Q: What does PBEsol give for Ruddlesden-Popper Sr<sub>2</sub>FeO<sub>4</sub> (90° spin spiral)?
A: The density of electronic states g(E) within roughly 0.4 eV on either side of the Fermi level is 0.359 states/eV per atom and the highest spin moment of any atom is 2.718 μB.
In experiments on Sr2FeO4 (I4/mmm), the ordered moment is 3.5 μB (for Fe, the largest in a cycloid that falls to 1.9 μB, at 1.8 K, by neutron diffraction, on a powder).

Q: What does vdW-DF-C09 give for InC<sub>4</sub>Se<sub>2</sub>F<sub>2</sub> (#2)?
A: The density of electronic states g(E) within roughly 0.4 eV on either side of the Fermi level is 0.106 states/eV per atom.

Task: estimate the PBEsol result for MoGeO<sub>4</sub> (#47).
Answer: density of electronic states g(E) within roughly 0.4 eV on either side of the Fermi level 0.369 states/eV per atom, near-E<sub>F</sub> spin polarization 25.83 % and highest spin moment of any atom 0.579 μB

Q: What does PBEsol give for MnNiZn<sub>6</sub> (#139)?
A: The density of electronic states g(E) within roughly 0.4 eV on either side of the Fermi level is 0.393 states/eV per atom and the highest spin moment of any atom is 2.538 μB.

Task: estimate the PBEsol result for Co<sub>2</sub>PtAl<sub>4</sub> (#160) (50% unlike-species pairs, R3m ordering).
Answer: density of electronic states g(E) within roughly 0.4 eV on either side of the Fermi level 0.469 states/eV per atom and energy relative to the R-3m ordering with 100% unlike pairs -45.69 meV per atom

Q: What does LDA give for Ag<sub>2</sub>SnGeSi<sub>2</sub>P<sub>6</sub> (#1) (43% unlike-species pairs, P1 ordering)?
A: The density of electronic states g(E) within roughly 0.4 eV on either side of the Fermi level is 0.151 states/eV per atom.

Q: What does r2SCAN give for Pt<sub>7</sub>Ge<sub>2</sub>Si<sub>2</sub> (#156)?
A: The density of electronic states g(E) within roughly 0.4 eV on either side of the Fermi level is 0.338 states/eV per atom.

Task: estimate the HISS result for Y<sub>2</sub>LuZn<sub>6</sub>Al<sub>6</sub> (#69).
Answer: density of electronic states g(E) within roughly 0.4 eV on either side of the Fermi level 0.202 states/eV per atom

Task: estimate the PBEsol result for Ga<sub>6</sub>N<sub>2</sub>P<sub>3</sub>Sb (#6).
Answer: density of electronic states g(E) within roughly 0.4 eV on either side of the Fermi level 0.098 states/eV per atom

Q: What does r²SCAN+SOC give for Au<sub>8</sub>In<sub>2</sub>SnPbSb<sub>4</sub> (#65) (+4.5% [100]/[010] shear strain)?
A: The density of electronic states g(E) within roughly 0.4 eV on either side of the Fermi level is 0.410 states/eV per atom.

Q: What does r²SCAN+rVV10 give for MoSn<sub>3</sub>Se<sub>8</sub> (#156) (remark: doubtful)?
A: The density of electronic states g(E) within roughly 0.4 eV on either side of the Fermi level is 0.258 states/eV per atom.

Task: estimate the HSE12s result for Fe<sub>2</sub>Co<sub>2</sub>Cu<sub>5</sub>Au<sub>3</sub> (#8).
Answer: density of electronic states g(E) within roughly 0.4 eV on either side of the Fermi level 0.234 states/eV per atom, near-E<sub>F</sub> spin polarization -7.77 % and highest spin moment of any atom 3.521 μB